{"compound": "cubic Zn3PbTe4 (zinc lead telluride)", "space_group": "P-43m, cubic", "method": "TPSS", "formation enthalpy [eV per atom]": -0.3}
{"compound": "CsClF", "space_group": "I4/mmm", "method": "PBEsol", "remark": "without LO-TO splitting", "highest phonon wavenumber at q = 0 (without LO–TO splitting) [cm-1]": 410}
{"compound": "orthorhombic Ti6W3Ni2Pd intermetallic", "space_group": "Immm, orthorhombic", "method": "PBEsol", "N(E) within ~0.4 eV of E_F [states/eV per atom]": 0.656, "G_VRH [GPa]": 84.20, "Young's modulus (Voigt–Reuss–Hill average) [GPa]": 220.4, "frequency of the highest optical mode at Γ in the computed cell [cm-1]": 307.6, "mixing energy relative to Ti2WNi and Ti2WPd in the Fm-3m structure [meV per atom]": 1.908, "ν_VRH": 0.309}
{"compound": "orthorhombic Ta2VGe6 (tantalum vanadium germanide)", "space_group": "C222, orthorhombic", "method": "r²SCAN+rVV10", "N(E) within ~0.2 eV of E_F [states/eV per atom]": 0.425}
{"compound": "cubic Laves phase GdNi2", "method": "PBEsol+U", "net magnetic moment μ [μ_B/atom]": 0.0, "experimental value": "saturation moment per atom = 2.307 μB (magnetization)"}
{"compound": "tetragonal NbVAu2 intermetallic", "space_group": "P4/mmm, tetragonal", "system": "(110) biaxial strain, ε = +0.75%", "method": "HSE03", "remark": "without LO-TO splitting", "highest phonon wavenumber at q = 0 (without LO–TO splitting) [cm-1]": 199}
{"compound": "KIrS2", "space_group": "R3m", "method": "SOGGA11-X", "computed band gap [eV]": 4.4}
{"compound": "orthorhombic Ag7Cu intermetallic", "space_group": "Fmmm, orthorhombic", "method": "r2SCAN", "formation enthalpy [eV per atom]": 0.0}